K2TeI6 in Fm-3m by HSE06@PBE -> calculated band gap 1.8 eV; vs expt.: K2TeI6 (P21/c): optical gap 1.38 eV (optical)
GaInAsSb in P3m1 by HSEsol -> calculated band gap 0.0 eV
Cu3Au-type TiZn3 by RPBE -> calculated band gap 0.0 eV
Bi in P4/nmm, at 3 GPa by DFT-LDA -> calculated band gap 0.0 eV; vs expt.: Bi (phase not stated): band gap 0.8 eV (monolayer, planar honeycomb bonded to SiC(0001), topologically nontrivial gap)